Formula & Symmetry & measured & Theory & Volume [Å³/atom] \\
\hline
Au$_{2}$Pd$_{3}$Sc$_{2}$ & C2/m, No. 12 & - & r²SCAN & 16.8 \\
ZrVCl6 & P-31c & - & r2SCAN+U+rVV10 & 24.6 \\
Li2SrPbO4 & I-42m & - & r²SCAN & 13.2 \\
SrKAsCl$_{6}$ & P312, No. 149 & - & r2SCAN+rVV10 & 30.5 \\
In$_{2}$Sr$_{4}$N & I4$_{1}$/amd, No. 141 & - & r²SCAN & 30.1 \\
Al$_{2}$Ga$_{5}$Zn$_{2}$ & P$\bar{1}$, No. 2 & - & r²SCAN & 17.4 \\
NpBi$_{2}$Rb$_{2}$S$_{6}$ & C2/m, No. 12 & - & r2SCAN+rVV10 & 30.3 \\
BiSn$_{2}$Mg$_{2}$ & P2$_{1}$/m, No. 11 & - & r2SCAN+rVV10 & 26.2 \\
SnPdNi$_{2}$ & Fm$\bar{3}$m, No. 225 & - & r²SCAN & 13.7 \\
NiNdSi$_{2}$ & Cmcm, No. 63 & - & r²SCAN & 17.2 \\
Cu$_{3}$CeRb$_{2}$Te$_{5}$ & C2/m, No. 12 & - & r2SCAN+rVV10 & 29.9 \\
ordered ScIn$_{0.2}$Al$_{0.8}$ & P4/mmm, No. 123 & - & r²SCAN & 19.8 \\
AuAgCaSr & F$\bar{4}$3m, No. 216 & - & r²SCAN & 26.3 \\
SrBa$_{5}$S$_{6}$ & C2/m, No. 12 & - & r2SCAN+rVV10 & 31.7 \\
Hf$_{3}$CaN$_{4}$ & P6$_{3}$/mmc, No. 194 & - & r²SCAN & 12.2 \\
FeV2(PO4)3 & P-1 & - & r2SCAN+U & 12.0 \\
OsBr$_{2}$Cl$_{2}$ & Cmmm, No. 65 & - & r2SCAN+rVV10 & 25.3 \\
CaCu5-type Ni$_{5}$Y & - & volume = 13.65 Å³/atom (diffraction) & r²SCAN & 13.2 \\
Sc4RuGa12 & Im-3m & - & r²SCAN & 16.9 \\
NdCr2Si2 & I4/mmm & - & r²SCAN & 17.9 \\
Mn$_{2}$CoO$_{4}$ & P1, No. 1 & - & r2SCAN+U & 10.9 \\
Rh$_{5}$RuTa$_{4}$ & P$\bar{1}$, No. 2 & - & r²SCAN & 15.3 \\
RuMg$_{2}$B$_{6}$ & Pbam, No. 55 & - & r²SCAN & 9.3 \\
Sn$_{3}$As$_{2}$Te$_{6}$ & P$\bar{3}$, No. 147 & - & r2SCAN+rVV10 & 33.0 \\
PtCa$_{5}$ & C2/m, No. 12 & - & r²SCAN & 34.9 \\
U$_{3}$AgLi$_{3}$Se$_{8}$ & R$\bar{3}$m, No. 166 & - & r²SCAN & 24.7 \\
AgPmFr$_{2}$Br$_{6}$ & Fm$\bar{3}$m, No. 225 & - & r2SCAN+rVV10 & 36.2 \\
β-K2SO4-type Cs$_{2}$SeO$_{4}$ & - & volume = 21.58 Å³/atom (diffraction) & r²SCAN & 21.9 \\
Pt$_{5}$RhMo$_{2}$ & Amm2, No. 38 & - & r²SCAN & 15.1 \\
CuPtY$_{2}$ & Pmn2$_{1}$, No. 31 & - & r²SCAN & 21.8 \\
Au$_{3}$Cu$_{2}$ & C2/m, No. 12 & - & r²SCAN & 15.2 \\
ZnTiSnP$_{3}$O$_{12}$ & R3c, No. 161 & - & r2SCAN+U & 12.6 \\